Calculated properties

SrCaAu2Ga2 (P-3m1), -1% uniaxial strain along [0001] by hybrid DFT (HSE06) → calculated VBM–CBM gap 0.00 eV
SnGe2SiSe8 (P-4), under biaxial strain of -1% in the (100) plane by HSE12 → calculated VBM–CBM gap 3.00 eV
Sc3Y2Ga2N7 (R3m), +2.4% biaxial strain in the (0001) plane by DFT-PBEsol → calculated VBM–CBM gap 0.37 eV
Nb3W2 (C2/m), lattice fixed to that of V3W2 by DFT-PBEsol → calculated VBM–CBM gap 0.00 eV
Au2CuIn (Fm-3m) by r2SCAN-L → calculated VBM–CBM gap 0.00 eV
HfSHCl (R3m) by r2SCAN+D3(BJ) → calculated VBM–CBM gap 2.70 eV
SrPd5Ge2 (Immm), P = 12 GPa by TASK → calculated VBM–CBM gap 0.00 eV
wolframite-type GaTaO4 by r2SCANh → calculated VBM–CBM gap 4.98 eV; vs experiment: band gap = 4.61 eV (powder, diffuse reflectance)
ZnCd5O6 (P31m) by M05-2X → calculated VBM–CBM gap 4.14 eV; vs experiment: ZnCd5O6 (alloy, Fm-3m): band gap = 1.09 eV (film, ARPES)
NbPdSi (Pnma), +2% uniaxial strain along [100] by rMGGAC → calculated VBM–CBM gap 0.00 eV
AuCuO (P2_1/m), under biaxial strain of +0.5% in the (100) plane by hybrid DFT (HSE06) → calculated VBM–CBM gap 1.50 eV
Pd6AuPt (P4/mmm) by hybrid DFT (HSE06) → calculated VBM–CBM gap 0.00 eV
CrNi3 (Pmmn) by DFT (r2SCAN) → calculated VBM–CBM gap 0.00 eV
Co8P8Te5Se3 (P1), under biaxial strain of -3% in the (001) plane by evGW0@r2SCAN → calculated VBM–CBM gap 1.23 eV
TaWCo4Al2 (P4/mmm) by PBEsol+DMFT → calculated VBM–CBM gap 0.00 eV
Cu2HgSiS2Te2 (Fmm2) by DFT-PBEsol → calculated VBM–CBM gap 0.00 eV
Y2NiZnO6 (R-3), on the lattice of Y2PdZnO6 by DD-RSH-CAM → calculated VBM–CBM gap 3.11 eV
Ag4WO5 (I4/m), -2% biaxial strain in the (001) plane by hybrid DFT (HSE06) → calculated VBM–CBM gap 0.64 eV
ZnAl2B6 (P6/mmm), ordered, space group P6/mmm, 50% unlike pairs by HSE12s → calculated VBM–CBM gap 0.00 eV
PdAgCuO4 (Imma), +1% equibiaxial strain in (001), other strain components zero by DFT-PBEsol → calculated VBM–CBM gap 0.00 eV
C8H18N2S4 (C2/m) by rVV10 → calculated VBM–CBM gap 1.64 eV
In3ScO6 (R-3), shear strain of +5.4% between the [11-20] and [0001] directions by TASK → calculated VBM–CBM gap 3.35 eV
Ag2Si3 (P-3m1) by DFT (LDA) → calculated VBM–CBM gap 0.00 eV
ZrSn3S7Te (P3m1), +1.6% uniaxial strain along [1-100] by vdW-DF2 → calculated VBM–CBM gap 0.00 eV
Cd2SnGeAs2Sb2 (P1), lattice fixed to that of Cd2SnPbAs2Sb2 by OFR2 → calculated VBM–CBM gap 0.00 eV
SnTeS4 (P2/m), shear strain of +4.5% between the [100] and [010] directions by GLLB-SC → calculated VBM–CBM gap 1.40 eV
SrBa4O5 (C2/m) by BEEF-vdW → calculated VBM–CBM gap 2.33 eV
Ti3Sn2S3Se7 (P3m1) by hybrid DFT (HSE06) → calculated VBM–CBM gap 0.76 eV
Ta3NbO10 (P1), uniaxial ε_[100] = +3%, ε⊥ = 0 by GW (G0W0 from PBEsol) → calculated VBM–CBM gap 4.32 eV
Au2NbSe (R-3m) by HISS → calculated VBM–CBM gap 0.00 eV
Fr2AsOF5 (I4mm), P = 4.5 GPa by hybrid DFT (HSE06) → calculated VBM–CBM gap 5.22 eV
Au3AgBi2In2 (Pmm2) by hybrid DFT (HSE06) → calculated VBM–CBM gap 0.00 eV